Calculated properties

Compound & Space group & Case & Functional & Remark & Result & experiment \\
\hline
CsNiAs$_{2}$Te$_{7}$ & C2 & - & MACE-MPA-0 (machine-learned potential) & doubtful: it relaxed to a cell whose proportions differ from the given one's by over 8% & lowest optical phonon at the zone centre (negative if imaginary) 22.85 cm⁻¹ & - \\
WMoSe$_{2}$Te$_{2}$ & P$\bar{6}$m2 & - & rev-vdW-DF2 & doubtful & hole mass (harmonic mean over directions) 0.896 m_e & - \\
cubic PbTiO3 & Pm-3m & started as Pmmm & PBEsol & - & lowest optical phonon at the zone centre (negative if imaginary) -147.9 cm⁻¹; mean electronic relative permittivity 8.637 & PbTiO3 (P4mm): electronic permittivity 7 (300 K) \\
rhombohedral GaF$_{3}$ & - & - & r2SCAN & - & shear modulus (Hill average) 52.29 GPa; Young's modulus (Hill average) 115.9 GPa; elastic constant C11 101.8 GPa; elastic constant C12 -16.20 GPa; elastic constant C13 44.55 GPa & - \\
TaSi4C5 & R3m & - & SevenNet-0 (machine-learned potential) & - & bulk modulus 203 GPa & - \\
WMo2S6 & - & sheet & PBE & - & lattice constant a 3.186 Å; lattice constant b 16.55 Å; mean distance to the nearest neighbour 2.412 Å; height between the outermost atoms 3.132 Å & - \\
Sc$_{2}$Cd$_{3}$SnO$_{8}$ & Cm & uniaxially strained by +3% along [001] & r2SCAN & - & mean electron mass 0.33 electron masses & - \\
D019 YAl$_{3}$ & P6$_{3}$/mmc & - & PBEsol & - & lattice constant a 6.231 Å; lattice constant c 4.566 Å; density 3.674 g/cm³; mean distance to the nearest neighbour 2.830 Å; shortest distance from Al to its first shell of neighbours 2.761 Å; longest distance from Al to its first shell of neighbours 3.470 Å & a = 6.276, c = 4.582 Å; YAl3 (hexagonal, high-temperature): density 3.6 g/cm³ \\
CdVO$_{3}$ & P4mm & - & MACE-MPA-0 (machine-learned potential) & - & lowest optical phonon at the zone centre (negative if imaginary) 70.46 cm⁻¹ & - \\
GeSe & - & sheet & HSEsol & - & theoretical band gap 1.21 eV & - \\
Ga2TeSe & - & sheet & PBEsol & doubtful & ionization potential 5.07 eV & - \\
CdZnTe$_{2}$ & P3m1 & - & PBEsol & - & theoretical smallest direct gap 0.706 eV & - \\
Ba$_{2}$YGaTe$_{5}$ & Cmc2$_{1}$ & uniaxially strained by -2.4% along [001] & LDA & - & longest distance from Ga to its first shell of neighbours 2.708 Å; mean transverse strain 0.927 % & - \\
BP & P6$_{3}$/mmc & - & LDA & - & bulk modulus 75 GPa & BP (zinc blende, F-43m): bulk modulus 173 GPa (elastic measurements) \\
BiSbSeTe$_{2}$ & Cm & (001)-plane biaxial strain: +1.5% & PET-OMat-S+D3(BJ) (machine-learned potential) & - & energy relative to the unstrained cell 1.965 meV/atom; mean in-plane stress, positive in tension 0.640 GPa & - \\
BiSe2 & C2/m & - & PET-OMAD-S+D3(BJ) (machine-learned potential) & - & volume 24.9 Å³ per atom & - \\
Cl$_{6}$Cs$_{2}$LiSb & P4/mmm & - & PET-OMat-S (machine-learned potential) & - & elastic constant C44 6.06 GPa & - \\
Cu$_{2}$AuAg & Pmm2 & - & PBEsol & - & density 12.48 g/cm³; mean distance to the nearest neighbour 2.682 Å; lattice constant a 2.776 Å; lattice constant b 4.315 Å; lattice constant c 4.797 Å; mean distance from the Cu site to its 12 nearest neighbours 2.730 Å & - \\
SnZrS2Te2 & - & sheet, -0.75% biaxial strain in its plane & rev-vdW-DF2 & - & density of states within about 0.2 eV of the Fermi level 0.283 states/eV per atom; energy relative to the unstrained cell 1.070 meV/atom; mean in-plane stress, positive in tension -0.526 N/m & - \\
Ga3Al3NAs5 & Pmm2 & - & MACE-MPA-0 (machine-learned potential) & - & elastic Debye temperature 315.5 K & - \\
TaNb$_{2}$VO$_{10}$ & Pm & uniaxially strained by +1.5% along [100] & r2SCAN+D3(BJ) & - & volume 11.9 Å³ per atom & - \\
MgHgBr4 & P-4m2 & on the lattice of MgHgCl4 & PBE+D3(BJ) & - & mean distance to the nearest neighbour 2.529 Å; mean distance from the Br site to its 2 nearest neighbours 2.529 Å & - \\
Ti$_{2}$ZrS$_{6}$ & P$\bar{3}$m1 & - & PBE+D3(BJ) & - & lowest optical phonon at the zone centre (negative if imaginary) 34.77 cm⁻¹ & - \\
Na$_{2}$MgCd & P6$_{3}$/mmc & - & MACE-MPA-0 (machine-learned potential) & - & elastic constant C44 9.69 GPa & - \\
Pd$_{5}$PtSn$_{2}$ & Pmm2 & at 2.5 GPa & PBE & - & density of states at the Fermi level 0.401 states/eV per atom & - \\
ZnHgSSe & Pmm2 & (001)-plane biaxial strain: +3% & SCAN & - & energy relative to the unstrained cell 9.059 meV/atom; mean in-plane stress, positive in tension 1.897 GPa & - \\
ZrSe$_{3}$ & P2$_{1}$/m & +2% strain along [010], no Poisson relaxation & PBE+D3(BJ) & doubtful: the gap is so narrow that the bands may be crossed or inverted & theoretical smallest direct gap 0.535 eV & - \\
La3FeAl2O9 & P4/mmm & - & LDA & - & density of states within about 0.4 eV of the Fermi level 0.191 states/eV per atom; spin polarisation near the Fermi level -45.59 % & - \\
K$_{2}$TaSbO$_{6}$ & Fm$\bar{3}$m & - & r2SCAN & doubtful: it includes the strain energy of another functional's geometry & energy of formation -2.38 eV per atom & - \\
epsilon-FeSi & - & - & SevenNet-l3i5 (machine-learned potential) & - & shear modulus (Hill average) 68.84 GPa; Young's modulus (Hill average) 184.0 GPa; elastic constant C11 250.7 GPa; elastic constant C12 155.9 GPa; elastic constant C44 88.40 GPa & shear modulus 116.5 GPa (ultrasonic interferometry with synchrotron X-rays), Young's modulus 310 GPa, C11 346.3 GPa (single crystal, 6.5 K, ultrasonic pulse-echo), C12 112.9 GPa (single crystal, 292.8 K, ultrasonic pulse-echo), C44 139.2 GPa (single crystal, 6.5 K, ultrasonic pulse-echo) \\
Sc$_{2}$MnS$_{4}$Cl$_{2}$ & I4/mmm & applied [110]–[001] shear of +1.5% & r2SCAN+rVV10 & - & net moment 0.33 μB per atom & - \\
PbZnSSe & P4/mmm & at 6 GPa & r2SCAN & - & volume 21.3 Å³ per atom & - \\